Compound & Symmetry & System & Functional & Remark & Result & expt. \\
\hline
platinum silicide Pt$_3$Si & Pnma, no. 62 & - & r²SCAN & - & net magnetic moment μ 0.00 μ_B/atom & - \\
sodium lead selenide NaPb$_{31}$Se$_{32}$ & Pm-3m, no. 221 & - & r2SCAN+rVV10 & - & mean atomic volume 28.7 Å³ per atom & - \\
Co2Te3O8 & C2/c & - & PBEsol & - & elastic shear modulus 31 GPa; Young modulus 79 GPa & - \\
La$_6$As$_5$Te & C2/m, no. 12 & - & PBEsol & - & B$_0$ 70 GPa & - \\
gallium aluminum chromium nitride Ga$_7$Al$_{24}$CrN$_{32}$ & Cm, no. 8 & (010) face & r²SCAN & - & surface energy γ 2.42 J m⁻² & - \\
bismuth vanadium oxide Bi$_4$V$_2$O$_{11}$ & P2$_1$/c, no. 14 & - & G₀W₀@r2SCAN (with r2SCAN's spin-orbit coupling added) & - & theoretical spin-orbit-corrected G0W0 minimum direct gap 3.92 eV; smallest vertical gap minus band gap by single-shot GW including spin-orbit effects 0.02 eV & - \\
RbKSiS3 & C2/m & - & r²SCAN & - & self-trapped hole level depth 1.37 eV; self-trapping energy for holes 0.459 eV & - \\
CaAcZn2 & Fm-3m & (331) surface & r²SCAN & - & work function 2.97 eV & - \\
Cu$_2$AgSbSe$_4$ & I-4, no. 82 & - & r2SCAN+rVV10 & - & elastic shear modulus 17 GPa; Young modulus 48 GPa & - \\
strontium zirconium nitride SrZrN$_2$ & R-3m, no. 166 & - & the study of doping limits (r2SCAN, against HSE06's band edges) & - & n-type doping limit below the conduction band minimum -1.20 eV; VBM-referenced Fermi energy at the hole-doping limit 0.66 eV & - \\
ilmenite-type TiCoO$_3$ & - & - & r²SCAN & - & mass density 5.04 g/cm³; E$_{hull}$ (compound itself excluded from the hull) 6 meV/atom; atomisation energy per atom 6.04 eV/atom & density = 5 g/cm³ (rhombohedral, 298 K) \\
scandium oxide Sc$_4$O$_5$ & I4/m, no. 87 & - & r²SCAN & - & equilibrium crystal shape (ECS) elongation 1; flatness of the equilibrium crystal shape 1.03; fraction of the Wulff shape covered by the predominant {hkl} family 39 %; weighted surface energy γ̄ (Wulff shape) 1.211 J m⁻²; E$_f$ of a 5 nm nanoparticle -3.367 eV/atom; equilibrium morphology sphericity 0.91 & - \\
Zr-Pt-Al compound Zr$_2$PtAl$_3$ & P6$_3$/mmc, no. 194 & - & r²SCAN & - & largest atom-resolved magnetic moment 0.30 μ_B; saturation magnetisation μ_0M_s 0.00 T; magnitude of the spin polarization at the Fermi level 0.00 %; energy of the lowest non-ferromagnetic order relative to the ferromagnetic state -4 meV per magnetic atom & - \\
Ir2Si3 & P63/mmc & - & r²SCAN & - & theoretical energy band gap 0.00 eV & - \\
ordered Hf$_{0.5}$Ti$_{0.5}$Se$_2$ & P2/m, no. 10 & (001) face & RPBE & - & H adsorption energy (RPBE) 0.92 eV & - \\
sodium bromide NaBr & P6$_3$/mmc, no. 194 & - & r²SCAN & - & B$_0$ 17 GPa & NaBr (NaCl type, Fm-3m): bulk modulus = 20 GPa (mean cation polyhedral modulus, equals crystal's by symmetry) \\
CdMgSeS & Pca2$_1$, no. 29 & ion: Mn2+, site: Cd & a hybrid's calculation of manganese's light (HSE06 ΔSCF on r2SCAN+U's structure, scaled to measurement) & - & emission energy E$_{em}$ of Mn²⁺ 2.205 eV & - \\
Ca-In compound Ca$_5$In$_3$ & I4/mcm, no. 140 & - & r²SCAN & - & equilibrium crystal shape (ECS) elongation 1; flatness of the equilibrium crystal shape 1.248; fraction of the Wulff shape covered by the predominant {hkl} family 40 %; weighted surface energy γ̄ (Wulff shape) 0.62 J m⁻²; E$_f$ of a 5 nm nanoparticle -0.311 eV/atom; equilibrium morphology sphericity 0.95 & - \\
hafnium indium antimonide Hf$_{10}$In$_3$Sb$_3$ & Fmm2, no. 42 & - & r2SCAN+rVV10 & - & mass density 12.11 g/cm³; E$_{hull}$ (compound itself excluded from the hull) -2 meV/atom; atomisation energy per atom 5.65 eV/atom; density of states at the Fermi energy 0.52 per eV per atom & - \\
La-Ga-Bi compound LaGaBi$_2$ & P6/mmm, no. 191 & - & r2SCAN+rVV10 & - & mass density 8.90 g/cm³; E$_{hull}$ (compound itself excluded from the hull) -16 meV/atom; atomisation energy per atom 3.78 eV/atom; density of states at the Fermi energy 0.26 per eV per atom & - \\
Li-Pd-Al compound Li$_2$PdAl & F-43m, no. 216 & (331) face & r²SCAN & - & surface energy γ 0.97 J m⁻² & - \\
CuAl5O8 & F-43m & (100) surface & r2SCAN+rVV10 & may be polar & surface energy γ 1.40 J m⁻² & - \\
cesium chromium molybdenum oxide Cs$_{24}$Cr$_7$MoO$_{28}$ & P1, no. 1 & - & r2SCAN+U & - & mean atomic volume 23.6 Å³ per atom & - \\
CuU$_8$Sb$_8$Te$_7$ & I4mm, no. 107 & - & r2SCAN+rVV10 & - & formation enthalpy -0.76 eV/atom & - \\
Cs-Ag-Sn compound Cs$_3$AgSn$_4$ & Pmmn, no. 59 & - & r2SCAN+rVV10 & - & elastic shear modulus 7 GPa; Young modulus 19 GPa & - \\
ordered Ga$_{0.25}$Al$_{0.75}$Sb & P-43m, no. 215 & - & r²SCAN & - & mean atomic volume 29.3 Å³ per atom & - \\
triclinic KCdGeAs2 & P-1, No. 2 & - & r²SCAN & - & mass density 4.64 g/cm³; E$_{hull}$ (compound itself excluded from the hull) -20 meV/atom; atomisation energy per atom 2.71 eV/atom & - \\
zirconium selenide Zr$_5$Se$_4$ & I4/m, no. 87 & - & r²SCAN & - & elastic shear modulus 34 GPa; Young modulus 91 GPa & - \\
iron nickel silicide FeNiSi & Pnma, no. 62 & (210) face & PET-MAD, on structures that it relaxed and DFT didn't & on (210), O next to Fe and Si, H to Fe and Ni & machine-learned force field (MLFF) energy of side-by-side H$_2$O dissociation products at MLFF-optimized geometries -1.34 eV & - \\
Co-Ru compound Co$_{25}$Ru$_4$ & I-43m, no. 217 & single lithium impurity atom & r²SCAN & - & ΔH$_{sol}$(Li) 0.27 eV; ΔH$_{sol}$(Li) at saturation 0.27 eV; change in crystal volume on incorporating a single lithium impurity 1.4 Å³ & - \\
palmierite-type Sr$_3$P$_2$O$_8$ & - & - & r²SCAN & - & elastic shear modulus 49 GPa; Young modulus 127 GPa & - \\
cadmium beryllium selenide CdBeSe$_2$ & Pna2$_1$, no. 33 & Ti-on-Be substitution & the study of a defect in HSE06 (with r2SCAN's lattice and size correction) & - & depth of the defect donor level from the conduction band edge (HSE06 hybrid functional) 1.13 eV; depth of the deepest CTL from the closest band edge (HSE06 hybrid functional) 1.13 eV & - \\